Calculated properties

r2SCAN+D3(BJ)-ATM predicts that S substituting for Te (site 1 of 4) in HfZrTa2Te8 (P-3m1) (1 in 24) has a substitutional energy of -0.98 eV.
DFT-HSE06 predicts that the MgH2OCl2 (100) surface (Pnma) (8.8 Å film) has an electron affinity χ of 2.08 eV.
PET-MAD-S 1.6 (machine-learned potential) gives the Zr_Bi^0 defect in Bi2TiZr6 (P31m) (27-atom cell, from the pure elements) a defect formation energy of 2.56 eV.
SevenNet-l3i5 (machine-learned potential) predicts that the W_Pu defect in Ir2Pu (Fd-3m) (1 in 8) has a substitutional energy of 1.83 eV.
TM gives TaKCsBr4I2 (I-4m2) a calculated VBM–CBM gap of 0.00 eV.
TASK gives Na2LaSbTe4 (P2/m) a harmonic mean of the directional hole effective masses of 0.413 m_0.
DFT (LDA) predicts that the (11-20) surface of Sc4Pt2AuAg (R-3m) (9.3 Å film) (remark: doubtful: it includes the strain energy of another functional's geometry) has a surface energy σ of 1.54 J m⁻².
PET-OMat-S (machine-learned potential) gives a neutral Pt vacancy (site 3 of 4) in Pt9Sn2Bi (P4/mmm) (24-atom cell, from the pure elements) a defect formation energy of 0.67 eV.
PET-OMAD-S (machine-learned potential) predicts that the N_i^0 defect in In4CuPd (I422) (24-atom cell, from the pure elements) has a defect formation energy of 1.14 eV.
DFT-HSE06 gives the Nb2ZrC2 (100) surface (Immm) (6.4 Å film) (remark: doubtful: it includes the strain energy of another functional's geometry) a surface energy σ of 3.34 J m⁻².
DFT-HSE06 gives the Zn4HgTe5 (100) surface (I-4m2) (6.5 Å film) a calculated VBM–CBM gap of 2.09 eV.
SevenNet-0 (machine-learned potential) gives the Ir4In2EuGe4 (100) surface (I-42m) (10.4 Å film) a surface energy σ of 1.03 J m⁻².
DFT (LDA) gives the (100) surface of ZrMoGe (Pnma) (10.5 Å film) a density of states within about 0.2 eV of the Fermi energy of 0.678 states/eV per atom.
DFT-PBEsol gives the Br_Te defect (site 1 of 2) in Cu2YLaO2Te2 (P4mm) (1 in 8) a substitutional energy of 0.14 eV.
PET-OMAD-S (machine-learned potential) predicts that Zn2Au3Cu3Ba8 (Fmm2) has an average volume per atom of 31.6 Å^3/atom.
PET-OMat-S (machine-learned potential) gives NiPt3Cu12 (Im-3m) a K_0 of 163 GPa.
DFT-r2SCAN gives the AuSrP (11-20) surface (P63/mmc) (6.5 Å film) an E_vac − E_VBM of 3.92 eV.
SCAN0 predicts that the Va_O^0 defect (next to 1 Ti) in TiZr2Pb3O9 (P3m1) (30-atom cell) has a calculated electronic gap between occupied and empty levels of 2.225 eV.
BLYP gives a neutral Sc vacancy in YScSn (P4/nmm) (24-atom cell, from the pure elements) (remark: doubtful: it includes the strain energy of another functional's geometry) a defect formation energy of 1.26 eV.
DFT-HSE06 gives a substitutional vanadium impurity at the Cd site in cubic cadmium sulfide (F-43m) (1 in 16) (remark: doubtful: it includes the strain energy of another functional's geometry) a substitutional energy of -0.08 eV.
DFT-HSE06 gives Zr2Ni2Ge3 (Cmcm) a calculated VBM–CBM gap of 0.00 eV.
DFT-HSE06 gives strontium zinc oxide (SrZnO2) (P3121) an average volume per atom of 15.3 Å^3/atom. Experiment gives SrZnO2 (Pnma) a volume of 13.90 Å³/atom (diffraction).
DFT-HSE06 gives the Pb2MgSe3 (10-10) surface (P-3m1) (10.8 Å film) a surface energy σ of 0.40 J m⁻².
DFT-HSE06 gives the Sb_P defect in VY2PO8 (I-4m2) (1 in 4) (remark: doubtful: it includes the strain energy of another functional's geometry) a substitutional energy of 5.44 eV.